First-principles data

* In2Al4P3As3 [No. 156], Ge_{In} (next to 3 As and 1 P), substituted fraction x = 1/8: r2SCAN+D3(BJ)-ATM (remark: doubtful: the moment doesn't fit the electron count, so bands are partly filled on this k-mesh) calculated widest gap near the Fermi level 0.668 eV, calculated gap between filled and empty levels 0.000 eV
* Rb2NaScBr6 [No. 87], neutral Br_{i}, 30 atoms/cell: r2SCAN+rVV10 calculated widest gap near the Fermi level 2.336 eV, calculated gap between filled and empty levels 0.787 eV
* AlNbO4 [No. 216], neutral V_{Nb}, 24 atoms/cell: HSE06 hybrid DFT (remark: doubtful: the run may have ended in a false, metastable or unconverged electronic or spin state) calculated widest gap near the Fermi level 1.662 eV, calculated gap between filled and empty levels 0.272 eV, largest spin moment on one atom 0.964 μB
* RbNaIrF6 [No. 149]: DFT-LDA calculated widest gap near the Fermi level 2.657 eV, calculated gap between filled and empty levels 0.000 eV
* SrY2Te4 [No. 63]: GGA-PBEsol calculated widest gap near the Fermi level 0.278 eV, calculated gap between filled and empty levels 0.278 eV
* Ga2AlAs3 [No. 4]: PBE0 calculated widest gap near the Fermi level 2.496 eV, calculated gap between filled and empty levels 2.496 eV
* 2H-YCuO2: r2SCAN+D3(BJ) calculated widest gap near the Fermi level 2.967 eV, calculated gap between filled and empty levels 2.967 eV [measured: YCuO2 (phase not stated): optical gap 3.5 eV]
* Mg3Zn4O7 [No. 44], neutral V_{Zn} (site 2 of 2), 28 atoms/cell: MS1 calculated widest gap near the Fermi level 1.368 eV, calculated gap between filled and empty levels 0.029 eV
* ScAgP2Se6, S_{Se} in a sheet, substituted fraction x = 1/18: HISS calculated widest gap near the Fermi level 3.105 eV, calculated gap between filled and empty levels 3.105 eV
* BaGa2O4 [No. 40]: r2SCAN+rVV10 calculated widest gap near the Fermi level 3.644 eV, calculated gap between filled and empty levels 3.644 eV
* Rb2HgC4N4 [I41/amd], neutral C-on-N antisite, 44-atom cell: GGA-PBEsol calculated widest gap near the Fermi level 4.265 eV, calculated gap between filled and empty levels 0.618 eV
* In2S3 [No. 109], Se_{S} (2-fold site), substituted fraction x = 1/18: vdW-DF-cx calculated widest gap near the Fermi level 1.869 eV, calculated gap between filled and empty levels 1.869 eV [measured: undoped In2S3 (I41/amd): band gap 2.12 eV (powder, optical characterisation)]
* MgCdZn4S6 [No. 146], neutral V_{S} (next to 1 Cd, 1 Mg and 2 Zn), 48 atoms/cell: DD-r2SCANH calculated widest gap near the Fermi level 3.791 eV, calculated gap between filled and empty levels 3.791 eV
* Ba3NF3 [No. 11], Se_{N}, substituted fraction x = 1/4: DD-r2SCANH calculated widest gap near the Fermi level 1.449 eV, calculated gap between filled and empty levels 1.239 eV, net spin moment of the cell 1 μB, largest spin moment on one atom 0.032 μB
* Ga3AlSiO8 [No. 8], P_{O} (site 6 of 8), substituted fraction x = 1/16: DD-RSH-CAM calculated widest gap near the Fermi level 3.221 eV, calculated gap between filled and empty levels 3.221 eV, net spin moment of the cell 1 μB, largest spin moment on one atom 0.448 μB
* FrOsF6 [No. 148], neutral V_{F}, 24 atoms/cell: HSE06 hybrid DFT calculated widest gap near the Fermi level 2.501 eV, calculated gap between filled and empty levels 2.501 eV, net spin moment of the cell 10 μB, largest spin moment on one atom 2.189 μB
* wurtzite ZnSe [No. 186], Ta_{Zn}, Ta doping level: 4.17%: HSE06 hybrid DFT (remark: doubtful: the cells may differ in a second way, such as a distortion that only some of them made, so their differences needn't come from the stated change) calculated widest gap near the Fermi level 1.338 eV [measured: undoped ZnSe (wurtzite, P63mc): band gap 2.8 eV]
* Si5CGe4 [No. 82], neutral Si_{Ge}, 40 atoms/cell: DFT-LDA calculated widest gap near the Fermi level 0.507 eV, calculated gap between filled and empty levels 0.507 eV
* SrTl2SnCl6 [No. 146]: r2SCAN meta-GGA calculated widest gap near the Fermi level 3.669 eV, calculated gap between filled and empty levels 3.669 eV
* rock-salt PbSe [No. 225], Ni_{Pb}, substituted fraction x = 1/16: DSH calculated widest gap near the Fermi level 0.678 eV, calculated gap between filled and empty levels 0.678 eV, net spin moment of the cell 2 μB, largest spin moment on one atom 1.836 μB [measured: undoped PbSe (Fm-3m): band gap 0.27 eV (powder, diffuse reflectance)]
* Pb3Sn3S2Se4 [No. 164]: HSE06 hybrid DFT calculated widest gap near the Fermi level 0.207 eV, calculated gap between filled and empty levels 0.207 eV
* ordered In0.5Ga0.5As [No. 115], neutral In_{Ga}, 32 atoms/cell: HSE06 hybrid DFT calculated widest gap near the Fermi level 0.723 eV, calculated gap between filled and empty levels 0.723 eV [measured: In0.5Ga0.5As (alloy): band gap 0.8 eV (polycrystal, 100 K, direct, n = 5e16 to 2.5e18 cm-3, photoconductivity)]
* Pb2Sn2S3Se [No. 99], neutral S_{Se}, 32 atoms/cell: MGGAC (remark: doubtful: the cells may differ in a second way, such as a distortion that only some of them made, so their differences needn't come from the stated change) calculated widest gap near the Fermi level 0.704 eV
* ordered Sn0.125Ge0.625Si0.25 [No. 38]: r2SCAN0 calculated widest gap near the Fermi level 1.072 eV, calculated gap between filled and empty levels 1.072 eV
* Ga6AlP6As [No. 160]: HSE06 hybrid DFT calculated widest gap near the Fermi level 1.941 eV, calculated gap between filled and empty levels 1.941 eV
* KCr3O8 [P-1], neutral Cr vacancy (6-fold site), 36-atom cell: PBEsol+U (remark: doubtful) calculated widest gap near the Fermi level 0.917 eV
* Sr2V2O7 [No. 2], neutral Sr_{i}, 44 atoms/cell: DD-RSH-CAM calculated widest gap near the Fermi level 5.334 eV, calculated gap between filled and empty levels 5.334 eV, net spin moment of the cell 2 μB, largest spin moment on one atom 0.818 μB
* Al6P3As2Sb [No. 6]: DD-RSH-CAM calculated widest gap near the Fermi level 1.296 eV, calculated gap between filled and empty levels 1.296 eV
* hexagonal La2O3 [No. 164], Pb_{La}, substituted fraction x = 1/18: r2SCAN+rVV10 calculated widest gap near the Fermi level 2.973 eV, calculated gap between filled and empty levels 0.499 eV [measured: undoped La2O3 (P-3m1): band gap 6.0 eV]
* double perovskite Sr2AlTaO6, Pd_{Ta}, substituted fraction x = 1/4: TM calculated widest gap near the Fermi level 2.084 eV, calculated gap between filled and empty levels 0.000 eV
* MgTl2Cl4 [No. 12], O_{Cl} (2-fold site), O doping level: 8.33%: r2SCAN meta-GGA calculated widest gap near the Fermi level 2.533 eV, calculated gap between filled and empty levels 0.727 eV
* ordered Ga0.4Al0.6N [No. 160]: HSE06 hybrid DFT calculated widest gap near the Fermi level 4.182 eV, calculated gap between filled and empty levels 4.182 eV [measured: Ga0.4Al0.6N (alloy, wurtzite, P63mc): band gap 4.72 eV (film, 295 K, optical transmission)]